Calculated properties

optPBE-vdW run on Ga₄SeS₃ (Cmmm) finished: N(E) within ~0.2 eV of EF = 0.416 states/eV per atom
DFT-HSE06 run on Pt₂CuAgGa₄ (Pm), on the lattice of Pt2AgAuGa4 finished: N(E) within ~0.2 eV of EF = 0.220 states/eV per atom
DFT-HSE06 run on TiNb2Sn (P42/mmc) finished: N(E) within ~0.2 eV of EF = 0.807 states/eV per atom
DFT-PBEsol run on tetrataenite (FeNi), +2.4% uniaxial strain along [001] finished: N(E) within ~0.2 eV of EF = 0.641 states/eV per atom, average vF = 4.469 10⁵ m/s, spin polarisation of the electronic states near the Fermi level = -30.37 %, maximum spin magnetic moment on a single atom = 2.535 μ_B, strain-induced change in total energy = 3.967 meV per atom, applied uniaxial stress (σ > 0 for tension) = 4.958 GPa; vs observed: unstrained FeNi (alloy, Fm-3m): ordered moment = 2.6 μB (for Fe, neutron diffuse scattering)
r²SCAN+D3(BJ) run on NbS₃ (Cmcm) finished: N(E) within ~0.2 eV of EF = 0.247 states/eV per atom
DFT-PBEsol run on Pd₄Cu₃Sn₂ (C2/m), +1% biaxial strain in the (100) plane finished: N(E) within ~0.2 eV of EF = 0.284 states/eV per atom, strain-induced change in total energy = 2.028 meV per atom, mean biaxial stress (tension positive) = 2.266 GPa
PBEsol+SOC run on FeIr₈ (I4/mmm) finished: N(E) within ~0.2 eV of EF = 0.976 states/eV per atom, maximum spin magnetic moment on a single atom = 2.245 μ_B, maximum absolute site-resolved orbital moment m_orb = 0.098 μ_B
DFT-PBEsol run on Co₇Ag (Fmm2), +1% biaxial strain in the (001) plane finished: N(E) within ~0.2 eV of EF = 0.964 states/eV per atom, spin polarisation of the electronic states near the Fermi level = -67.55 %, maximum spin magnetic moment on a single atom = 1.631 μ_B, strain-induced change in total energy = 2.528 meV per atom, mean biaxial stress (tension positive) = 3.642 GPa
DFT (LDA) run on ZrTiTe₄ (P2/m) (remark: doubtful: the average over energy may be far from the value at the Fermi level itself, and can even change the other way) finished: N(E) within ~0.2 eV of EF = 0.359 states/eV per atom
OFR2 run on Hf₅ZrSn₂Ge (Amm2), +2.4% uniaxial strain along [010] finished: N(E) within ~0.2 eV of EF = 0.352 states/eV per atom
WC run on Y₂TiCoSi₂ (P4̄m2) finished: N(E) within ~0.2 eV of EF = 1.259 states/eV per atom, maximum spin magnetic moment on a single atom = 0.000 μ_B
optB88-vdW run on PbSiP₂ (P3m1), -4.5% biaxial strain in the (0001) plane, other dimensions held finished: N(E) within ~0.2 eV of EF = 0.178 states/eV per atom, average vF = 3.292 10⁵ m/s, strain-induced change in total energy = 45.84 meV per atom, mean biaxial stress (tension positive) = -6.223 GPa